First-principles data

When CoIr₅ (P4/mmm, tetragonal) is calculated with r²SCAN (remark: without LO-TO splitting), the highest zone-center phonon is 245 cm-1.
We ran HSE06 on LuIrCoIn (F4̄3m, cubic) (remark: without LO-TO splitting) and found that its highest zone-center phonon is 188 cm-1.
We ran HSE06 on Ca8N2Bi2TeSe (Amm2) (remark: without LO-TO splitting) and found that its highest zone-center phonon is 458 cm-1.
We ran PET-MAD-S 1.6 (machine-learned potential) on InAsSSe₃ (P1, triclinic) (remark: without LO-TO splitting) and found that its highest zone-center phonon is 385 cm-1.
We ran PET-OMAD-S (machine-learned potential) on Au₅Ag (Cmmm, orthorhombic) (-0.5% [010] uniaxial strain) (remark: without LO-TO splitting) and found that its highest zone-center phonon is 150 cm-1.
When Hf3ZrCN3 (P4/mmm) is calculated with MACE-MPA-0 (machine-learned potential) (remark: without LO-TO splitting), the highest zone-center phonon is 476 cm-1.
When K₂SnHfSe₄ (P2/m, monoclinic) (under +3.38% shear between [100] and [010]) is calculated with PET-MAD-S 1.6 (machine-learned potential) (remark: without LO-TO splitting), the highest zone-center phonon is 190 cm-1.
Experimentally, GaTe (P63/mmc) has a highest zone-centre phonon of 287.1 cm⁻¹ (film, micro-Raman). We ran rVV10 on beta-gallium monotelluride (under +1.8% shear between [112̄0] and [11̄00]) (remark: without LO-TO splitting) and found that its highest zone-center phonon is 265 cm-1.
We ran PET-OMat-S (machine-learned potential) on ordered Ti₂Mo₀.₅W₀.₅Al₃ (C2/m, monoclinic) (remark: without LO-TO splitting) and found that its highest zone-center phonon is 348 cm-1.
We ran r²SCAN on paraelectric barium aluminum oxide (-1.5% [11̄00] uniaxial strain) (remark: without LO-TO splitting) and found that its highest zone-center phonon is 968 cm-1.
When Ga5AlP4Sb2 (Pmm2) (+1.5% biaxial strain in the (001) plane) is calculated with MACE-MPA-0 (machine-learned potential) (remark: without LO-TO splitting), the highest zone-center phonon is 386 cm-1.
We ran r²SCAN on Zr3NiN (Cmcm) (remark: without LO-TO splitting) and found that its highest zone-center phonon is 488 cm-1.
We ran r2SCAN+D3(BJ) on As4Se3 (R-3m) (+0.75% uniaxial strain along [1-100]) (remark: without LO-TO splitting) and found that its highest zone-center phonon is 285 cm-1.
When VTe2 (P-3m1) is calculated with rVV10 (remark: without LO-TO splitting), the highest zone-center phonon is 248 cm-1.
When MnNbVO₆ (P1, triclinic) (using the CuNbVO₆ cell parameters) is calculated with PBEsol (remark: without LO-TO splitting), the highest zone-center phonon is 840 cm-1.
When VMnIn₂ (F4̄3m, cubic) is calculated with MACE-MPA-0 (machine-learned potential) (remark: without LO-TO splitting), the highest zone-center phonon is 164 cm-1.